First-principles data

## orthorhombic OsB₂
revPBE results
lattice parameter a: 2.896 angstrom
unit-cell parameter b: 4.711 angstrom
lattice constant c: 4.102 angstrom
expt.: a = 4.684, b = 2.871, c = 4.075 Å (on the paper's own axes)

## wolframite-type InTaO₄
AM05 results
lattice parameter a: 4.839 angstrom
unit-cell parameter b: 5.813 angstrom
lattice constant c: 5.166 angstrom
β: 91.27 degrees
expt.: a = 4.826, b = 5.775, c = 5.155 Å (wolframite, powder XRD, on the paper's own axes)

## A15 Ti₃Ir
revPBE results
lattice parameter a: 5.043 angstrom
expt.: a = 5.002 Å (diffraction)

## CoNb2O6 (space group Pbcn)
HSE06 results
lattice parameter a: 14.147 angstrom
unit-cell parameter b: 5.737 angstrom
lattice constant c: 5.032 angstrom
expt.: a = 14.134, b = 5.702, c = 5.038 Å (orthorhombic columbite, 2.5 K, Pbcn setting, diffraction, on the paper's own axes)

## bytízite (Cu₃SbSe₃)
PBE+D3 results
remark: it relaxed far from the starting structure
lattice parameter a: 7.716 angstrom
unit-cell parameter b: 10.290 angstrom
lattice constant c: 6.791 angstrom
expt.: a = 7.987, b = 10.614, c = 6.837 Å (diffraction, on the paper's own axes)

## chalcopyrite CdSiAs₂ (space group I4̄2d, no. 122)
rev-vdW-DF2 results
lattice parameter a: 5.933 angstrom
lattice constant c: 11.013 angstrom
expt.: a = 5.884, c = 10.882 Å (chalcopyrite, 298 K)

## tetradymite-type Sb2Te2Se (space group R-3m)
OFR2 results
lattice parameter a: 4.183 angstrom
lattice constant c: 30.221 angstrom
expt.: a = 4.188, c = 29.937 Å (tetradymite type)

## D024 HfPd₃ (space group P6₃/mmc, no. 194)
r2SCAN-L results
lattice parameter a: 5.656 angstrom
lattice constant c: 9.278 angstrom
expt.: a = 5.606, c = 9.211 Å (TiNi3 type)

## rutile ZnF₂
vdW-DF-cx results
lattice parameter a: 4.733 angstrom
lattice constant c: 3.143 angstrom
expt.: a = 4.703, c = 3.133 Å (tetragonal)

## YCu₂ (space group Imma, no. 74)
rVV10 results
lattice parameter a: 4.303 angstrom
unit-cell parameter b: 6.882 angstrom
lattice constant c: 7.410 angstrom
expt.: a = 4.308, b = 6.891, c = 7.303 Å (diffraction, on the paper's own axes)

## LaTe₃ (space group Cmcm, no. 63)
r2SCAN0 results
lattice parameter a: 4.431 angstrom
unit-cell parameter b: 27.042 angstrom
lattice constant c: 4.398 angstrom
expt.: a = 4.392, b = 26.245, c = 4.417 Å (powder XRD, on the paper's own axes)

## malayaite (CaSnSiO₅)
r2SCAN+rVV10 results
lattice parameter a: 6.657 angstrom
unit-cell parameter b: 8.893 angstrom
lattice constant c: 7.134 angstrom
β: 113.31 degrees
expt.: a = 6.668 Å (X-ray diffraction, on the paper's own axes)

## AuSe (space group C2/m, no. 12)
rVV10 results
lattice parameter a: 8.157 angstrom
unit-cell parameter b: 3.798 angstrom
lattice constant c: 6.609 angstrom
β: 107.23 degrees
expt.: a = 8.363 Å (powder X-ray diffraction, on the paper's own axes)

## RbAuI₃ (space group C2/m, no. 12)
r2SCAN+rVV10 results
lattice parameter a: 13.411 angstrom
unit-cell parameter b: 7.923 angstrom
lattice constant c: 8.559 angstrom
β: 119.11 degrees
expt.: a = 13.447, b = 7.873, c = 8.767 Å (single crystal, 200 K, single-crystal X-ray diffraction, on the paper's own axes)

## Th₇Rh₃ (space group P6₃mc, no. 186)
r²SCAN results
lattice parameter a: 10.009 angstrom
lattice constant c: 6.302 angstrom
expt.: a = 10.031, c = 6.287 Å (D102)

## epsilon-FeSi (space group P2₁3, no. 198)
PBE+D3 results
lattice parameter a: 4.401 angstrom
expt.: a = 4.517 Å (B20)